Compound  Space group  Case  observed  Theory  Remark  Result
UPtGa5  P4/mmm  -  -  optB88-vdW  not the ground state; doubtful  net magnetic moment μ 0.12 μB per atom
Ti3Pt5  P2/m  -  Ti3Pt5 (Ibam): volume = 15.21 Å³/atom (diffraction)  SevenNet-0 (machine-learned potential)  doubtful: it relaxed to a cell whose proportions differ from the given one's by over 8%  V/N 15.7 Å^3/atom
ZnInPO  Pmc2_1  -1.5% uniaxial strain along [100]  -  DFT-r2SCAN  -  V/N 17.7 Å^3/atom
tetragonal calcium titanium oxide perovskite  -  +2.4% uniaxial strain along [100]  unstrained CaTiO3 (I4/mcm): volume = 11.76 Å³/atom (298 K, diffraction)  PET-OMAD-S (machine-learned potential)  -  V/N 11.2 Å^3/atom
TaRhCoCu  F-43m  -  -  MACE-MPA-0 (machine-learned potential)  -  V/N 13.7 Å^3/atom
HfSTe  R-3m  -  -  r2SCAN+rVV10  -  V/N 26.7 Å^3/atom
MgSc2HfO6  R3  -  -  DFT-r2SCAN  -  lattice parameter a 5.311 Å; c lattice constant 14.21 Å; D_calc 5.579 g/cc; average nearest-neighbor distance 2.048 Å
RuIrCo  P3m1  at 8 GPa  -  optB88-vdW  -  net magnetic moment μ 0.43 μB per atom
In2AsPO6  R3m  -  -  MACE-MPA-0+D3(BJ) (machine-learned potential)  -  lowest zone-center optical phonon frequency (negative if imaginary) -47.35 cm-1
Ag12NiIn3  P4/mmm  +1.2% uniaxial strain along [001]  -  DFT-r2SCAN  -  lattice parameter a 4.155 Å; c lattice constant 16.39 Å; D_calc 9.960 g/cc; average nearest-neighbor distance 2.877 Å; shortest bond length from Ni to its first coordination sphere 2.775 Å; maximum first-shell bond length around nickel 2.938 Å
BaSe2Mo2O11  Cmc21  -  -  DFT-PBEsol  -  hole conductivity effective mass (directional harmonic mean) 3.734 mₑ
1T-ZrTe2  P-3m1  +0.8% uniaxial strain along [1-100]  -  MN15-L  -  average DOS within approximately ±0.2 eV of the Fermi level 0.249 states/eV per atom; average Fermi velocity 4.020 10⁵ m/s